A (100)-oriented surface of Cu2Pd5Ti (I4/mmm, tetragonal) (3.9 Å thin film) was studied in r2SCAN, where its mean NN distance equals 2.512 angstrom, its slab thickness between the outermost nuclei equals 2.905 angstrom and its shortest nearest-neighbor distance equals 2.441 angstrom.
A neutral Ge-on-In antisite (site 6 of 6) in ZnIn6GeN8 (Pm) (32-atom cell, from the pure elements) was studied in HSE06 (remark: doubtful: it includes the strain energy of another functional's geometry), where its defect formation enthalpy ΔHf equals 0.11 eV.
Within r2SCAN, neutral indium on the gallium site (In_Ga) in Ga2In2Ca (I4/mmm, tetragonal) (25-atom cell, chemical potentials of the pure elements) is found to have a defect formation enthalpy ΔHf of 0.26 eV.
Within optB86b-vdW, a niobium-for-silicon substitution (Nb_Si) (site 2 of 2) in alpha-silicon nitride (1 of 24 replaced) (remark: doubtful: differences from other cells or methods may come from unequal k-meshes, smearings or other settings) is found to have a largest atomic spin magnetic moment of 0.725 μ_B.
Within PBEsol, a lead-for-tin substitution (Pb_Sn) (site 3 of 3) in SnSi3 (Pm, monoclinic) (1 of 6 replaced) is found to have a N(E) within ~0.4 eV of EF of 0.172 states/eV per atom.
Within PBEsol, HfSrBaS4 (P2_1/m, monoclinic) is found to have an atomic volume of 27.8 Å³ per atom.
ytterbium oxyselenide (Yb2O2Se) (P-3m1, trigonal) was studied in M11 (remark: 4f levels left out), where its calculated electronic band gap equals 7.42 eV.
Mg2SeTe (P3m1, trigonal) was studied in HSE06, where its atomic volume equals 29.9 Å³ per atom.
Within PBEsol, Cs2TaI6 (Fm-3m) is found to have a wavenumber of the lowest-lying optical phonon at the Brillouin zone centre (negative if imaginary) of 24.02 1/cm.
A (100)-oriented surface of AgRb2Cl7 (C2/m, monoclinic) (10.0 Å thin film) was studied in HISS, where its calculated electronic band gap equals 2.29 eV.
titanium diselenide (TiSe2) (Fd-3m, cubic) was studied in vdW-DF3-opt2, where its atomic volume equals 21.7 Å³ per atom. Experiment gives TiSe2 (P-3m1) a volume of 21.60 Å³/atom (diffraction).
Pb2KCsBr6 (Amm2, orthorhombic) was studied in PBEsol (remark: doubtful), where its mean clamped-ion dielectric constant equals 4.258 and its directionally averaged long-wavelength refractive index equals 2.063.